Relaxed structures from a DFT study of interstitial Zn in Bi2Te3 (R-3m)

They can include metastable forms and reference structures, such as a clean host or a free molecule. Learned potentials proposed many of the starting structures, and made any amorphous part.

A periodic cell (Bi20Te30Zn, charge +2), relaxed in HSE06:
51
Lattice="-10.9873 3.8061 0 -2.1975 6.3435 -10.4599 -2.1975 -8.8809 -10.4599" pbc="T T T"
Te -15.36 1.252 -20.886
Bi -13.138 -0.051 -18.843
Bi -8.772 -0.014 -18.832
Te -13.219 2.457 -17.156
Te -10.962 -1.331 -17.12
Te -6.593 -1.342 -17.132
Te -8.773 -2.526 -14.286
Te -4.378 -2.498 -14.252
Te -10.978 1.303 -14.283
Te -13.179 5.097 -14.268
Te -13.142 -2.492 -14.238
Te -6.607 1.294 -14.24
Te -8.772 5.099 -14.231
Bi -8.826 -0.033 -12.579
Bi -11.035 3.804 -12.584
Bi -10.954 -3.821 -12.528
Bi -6.602 -3.788 -12.54
Bi -13.179 0.047 -12.536
Bi -4.427 -0.014 -12.508
Bi -13.05 7.482 -12.454
Bi -6.739 3.721 -12.447
Te -8.775 -5.103 -10.464
Te -11 -1.297 -10.462
Te -6.616 -1.281 -10.474
Te -2.213 -1.28 -10.484
Te -4.395 2.525 -10.459
Te -10.933 6.298 -10.453
Te -4.397 -5.043 -10.447
Te -8.865 2.487 -10.418
Te -6.561 6.329 -10.428
Bi -6.728 1.291 -8.561
Bi -2.193 -6.561 -8.541
Bi -4.478 -2.543 -8.461
Bi -11.035 1.161 -8.47
Bi -2.189 1.296 -8.499
Bi -8.625 5.142 -8.484
Bi -8.818 -2.584 -8.403
Bi -4.372 5.017 -8.356
Te -10.982 3.754 -6.767
Te -6.626 -3.846 -6.675
Te -2.28 -3.847 -6.663
Te -8.827 -0.051 -6.731
Te -4.429 -0.026 -6.723
Te -6.608 3.731 -6.712
Te -2.183 3.728 -6.679
Zn -2.208 -1.302 -5.967
Te -8.753 2.544 -3.757
Te -4.341 2.581 -3.779
Te -2.198 -1.264 -3.377
Bi -6.54 1.289 -2.055
Bi -2.145 1.463 -1.99

A periodic cell (Bi20Te30Zn, charge +1, net moment 1 μB), relaxed in HSE06 with forces of up to 0.11 eV/Å left:
51
Lattice="-10.9873 3.8061 0 -2.1975 6.3435 -10.4599 -2.1975 -8.8809 -10.4599" pbc="T T T"
Te -15.352 1.247 -20.884
Bi -13.142 -0.057 -18.862
Bi -8.768 -0.014 -18.848
Te -10.962 -1.339 -17.128
Te -6.595 -1.344 -17.131
Te -13.213 2.45 -17.15
Te -8.779 -2.522 -14.275
Te -4.38 -2.498 -14.278
Te -10.985 1.288 -14.309
Te -13.19 5.126 -14.262
Te -8.775 5.108 -14.264
Te -13.149 -2.502 -14.241
Te -6.617 1.303 -14.244
Bi -13.182 0.037 -12.561
Bi -8.834 -0.013 -12.556
Bi -11.011 3.788 -12.603
Bi -10.959 -3.828 -12.534
Bi -6.597 -3.775 -12.538
Bi -4.41 0.004 -12.534
Bi -6.751 3.712 -12.441
Bi -13.047 7.523 -12.398
Te -8.774 -5.102 -10.475
Te -11.017 -1.31 -10.485
Te -6.632 -1.262 -10.489
Te -2.215 -1.277 -10.507
Te -4.415 2.515 -10.457
Te -4.393 -5.04 -10.447
Te -8.884 2.493 -10.45
Te -10.913 6.283 -10.443
Te -6.564 6.347 -10.428
Bi -2.196 -6.517 -8.456
Bi -4.471 -2.535 -8.49
Bi -11.029 1.156 -8.484
Bi -6.712 1.288 -8.492
Bi -2.187 1.277 -8.509
Bi -8.818 -2.583 -8.418
Bi -4.364 5.015 -8.375
Bi -8.625 5.117 -8.446
Te -10.98 3.736 -6.781
Te -6.626 -3.836 -6.691
Te -2.289 -3.818 -6.697
Te -8.848 -0.059 -6.72
Te -4.409 -0.047 -6.737
Te -6.591 3.735 -6.682
Te -2.18 3.722 -6.693
Zn -2.206 -1.298 -5.905
Te -8.752 2.527 -3.773
Te -4.333 2.577 -3.772
Te -2.192 -1.265 -3.318
Bi -6.543 1.281 -2.077
Bi -2.144 1.443 -1.946

A periodic cell (Bi20Te30Zn), relaxed in HSE06:
51
Lattice="-10.9873 3.8061 0 -2.1975 6.3435 -10.4599 -2.1975 -8.8809 -10.4599" pbc="T T T"
Bi -13.17 -0.036 -18.896
Bi -8.808 -0.004 -18.856
Te -10.994 -1.312 -17.151
Te -13.218 2.498 -17.163
Te -6.629 -1.297 -17.126
Te -8.795 -2.478 -14.252
Te -4.384 -2.474 -14.268
Te -10.972 1.315 -14.276
Te -13.177 5.131 -14.253
Te -13.172 -2.491 -14.235
Te -8.691 5.122 -14.208
Te -6.59 1.301 -14.072
Bi -6.586 -3.791 -12.565
Bi -10.983 3.825 -12.594
Bi -10.996 -3.769 -12.489
Bi -13.186 0.03 -12.546
Bi -8.852 -0.011 -12.478
Bi -4.366 0.012 -12.476
Bi -13.15 7.639 -12.515
Bi -6.588 3.845 -12.26
Te -8.788 -5.056 -10.467
Te -4.412 -5.122 -10.529
Te -6.622 -1.259 -10.494
Te -13.127 2.536 -10.472
Te -8.842 2.539 -10.451
Te -10.93 6.367 -10.475
Te -13.181 10.133 -10.459
Te -11.04 -1.294 -10.448
Te -4.359 2.528 -10.43
Te -6.569 6.395 -10.398
Bi -4.393 -2.574 -8.665
Bi -2.209 -6.407 -8.428
Bi -8.821 -2.563 -8.413
Bi -6.615 1.26 -8.45
Bi -2.131 1.282 -8.447
Bi -8.782 5.048 -8.381
Bi -4.396 5.06 -8.361
Bi -10.981 1.253 -8.332
Te -4.394 -0.03 -6.851
Te -2.279 -3.854 -6.717
Te -6.526 -3.749 -6.695
Te -8.79 -0.055 -6.672
Te -6.598 3.748 -6.659
Te -10.996 3.762 -6.652
Te -2.184 3.75 -6.674
Zn -4.383 -2.546 -5.24
Te -2.261 -1.326 -3.769
Te -8.75 2.577 -3.766
Te -4.358 2.566 -3.801
Bi -2.175 1.278 -2.071
Bi -6.578 1.331 -2.04

A periodic cell (Bi20Te30Zn, charge +2), relaxed in DD-RSH-CAM:
51
Lattice="-10.9873 3.8061 0 -2.1975 6.3435 -10.4599 -2.1975 -8.8809 -10.4599" pbc="T T T"
Bi -13.14 -0.051 -18.833
Bi -8.773 -0.015 -18.823
Te -10.964 -1.335 -17.092
Te -6.594 -1.345 -17.104
Te -13.224 2.456 -17.13
Te -8.827 2.492 -17.106
Te -13.137 -2.49 -14.267
Te -8.768 -2.522 -14.313
Te -4.376 -2.495 -14.28
Te -10.977 1.308 -14.311
Te -6.606 1.299 -14.268
Te -13.179 5.101 -14.297
Te -8.768 5.105 -14.26
Bi -6.601 -3.789 -12.551
Bi -8.825 -0.031 -12.589
Bi -11.034 3.806 -12.596
Bi -10.953 -3.822 -12.538
Bi -13.177 0.044 -12.546
Bi -4.426 -0.012 -12.52
Bi -13.044 7.479 -12.457
Bi -6.743 3.72 -12.449
Te -8.774 -5.102 -10.463
Te -11 -1.301 -10.463
Te -6.619 -1.282 -10.476
Te -2.214 -1.279 -10.484
Te -4.397 2.527 -10.46
Te -10.926 6.297 -10.451
Te -4.398 -5.04 -10.447
Te -8.875 2.489 -10.42
Te -6.553 6.334 -10.431
Te -13.162 10.126 -10.429
Bi -6.73 1.292 -8.556
Bi -2.197 -6.559 -8.534
Bi -4.482 -2.545 -8.452
Bi -11.036 1.158 -8.462
Bi -2.19 1.298 -8.491
Bi -8.623 5.141 -8.478
Bi -8.818 -2.583 -8.393
Bi -4.375 5.018 -8.347
Te -8.827 -0.053 -6.702
Te -4.449 -0.023 -6.705
Te -6.612 3.726 -6.684
Te -2.186 3.726 -6.651
Te -10.966 3.757 -6.75
Te -2.284 -3.87 -6.644
Zn -2.207 -1.301 -5.963
Te -8.753 2.547 -3.784
Te -4.338 2.584 -3.807
Te -2.196 -1.263 -3.366
Bi -6.537 1.289 -2.066
Bi -2.142 1.467 -1.995

A periodic cell (Bi20Te30Zn, charge +1, net moment 1 μB), relaxed in DD-RSH-CAM:
51
Lattice="-10.9873 3.8061 0 -2.1975 6.3435 -10.4599 -2.1975 -8.8809 -10.4599" pbc="T T T"
Te -15.353 1.244 -20.884
Bi -13.142 -0.057 -18.85
Bi -8.77 -0.014 -18.837
Te -10.965 -1.345 -17.097
Te -6.595 -1.347 -17.101
Te -13.216 2.449 -17.121
Te -13.147 -2.498 -14.276
Te -8.776 -2.517 -14.304
Te -4.379 -2.492 -14.31
Te -10.984 1.293 -14.342
Te -6.617 1.307 -14.276
Te -13.191 5.132 -14.296
Bi -13.181 0.035 -12.573
Bi -8.834 -0.011 -12.567
Bi -11.01 3.79 -12.616
Bi -10.957 -3.829 -12.546
Bi -6.595 -3.776 -12.55
Bi -4.411 0.005 -12.546
Bi -6.758 3.709 -12.446
Bi -13.039 7.514 -12.401
Te -8.774 -5.101 -10.475
Te -11.017 -1.313 -10.487
Te -6.635 -1.262 -10.491
Te -2.214 -1.277 -10.506
Te -8.891 2.493 -10.452
Te -4.418 2.517 -10.459
Te -4.394 -5.036 -10.445
Te -10.904 6.281 -10.438
Te -6.557 6.349 -10.431
Bi -2.198 -6.518 -8.455
Bi -4.477 -2.537 -8.481
Bi -11.027 1.148 -8.475
Bi -6.719 1.291 -8.49
Bi -2.189 1.282 -8.5
Bi -8.818 -2.582 -8.407
Bi -4.367 5.014 -8.362
Bi -8.618 5.116 -8.441
Te -10.965 3.736 -6.761
Te -6.63 -3.841 -6.658
Te -2.292 -3.838 -6.672
Te -8.846 -0.062 -6.685
Te -4.425 -0.045 -6.714
Te -2.181 3.72 -6.659
Te -6.593 3.728 -6.649
Zn -2.205 -1.297 -5.898
Te -6.577 -1.228 -3.839
Te -8.754 2.528 -3.802
Te -4.33 2.581 -3.805
Te -2.187 -1.265 -3.307
Bi -6.539 1.282 -2.089
Bi -2.14 1.451 -1.953

A periodic cell (Bi20Te30Zn), relaxed in DD-RSH-CAM:
51
Lattice="-10.9873 3.8061 0 -2.1975 6.3435 -10.4599 -2.1975 -8.8809 -10.4599" pbc="T T T"
Bi -13.17 -0.035 -18.89
Bi -8.809 -0.016 -18.849
Te -11 -1.318 -17.126
Te -6.627 -1.303 -17.096
Te -13.218 2.497 -17.134
Te -13.167 -2.485 -14.261
Te -8.795 -2.476 -14.279
Te -4.381 -2.473 -14.297
Te -10.966 1.323 -14.306
Te -13.17 5.134 -14.284
Te -6.586 1.299 -14.097
Bi -6.584 -3.79 -12.578
Bi -13.187 0.029 -12.556
Bi -10.992 3.819 -12.599
Bi -10.997 -3.769 -12.496
Bi -8.855 -0.014 -12.49
Bi -4.358 0.009 -12.485
Bi -13.141 7.632 -12.522
Bi -6.585 3.85 -12.262
Te -8.785 -5.053 -10.467
Te -4.41 -5.12 -10.527
Te -6.62 -1.255 -10.496
Te -13.131 2.536 -10.471
Te -8.836 2.541 -10.454
Te -2.196 6.324 -10.46
Te -10.929 6.37 -10.476
Te -11.041 -1.294 -10.449
Te -4.36 2.525 -10.429
Te -6.571 6.392 -10.399
Bi -4.396 -2.576 -8.665
Bi -2.208 -6.416 -8.422
Bi -8.828 -2.556 -8.407
Bi -6.621 1.259 -8.441
Bi -2.127 1.284 -8.435
Bi -8.782 5.049 -8.37
Bi -10.974 1.26 -8.326
Bi -4.4 5.061 -8.348
Te -4.394 -0.03 -6.824
Te -2.272 -3.856 -6.698
Te -6.54 -3.759 -6.668
Te -8.797 -0.058 -6.642
Te -6.601 3.742 -6.63
Te -2.189 3.748 -6.648
Te -11 3.755 -6.618
Zn -4.386 -2.545 -5.237
Te -2.245 -1.315 -3.798
Te -6.509 -1.22 -3.771
Te -8.751 2.58 -3.792
Te -4.353 2.574 -3.829
Bi -2.173 1.288 -2.077
Bi -6.577 1.34 -2.047
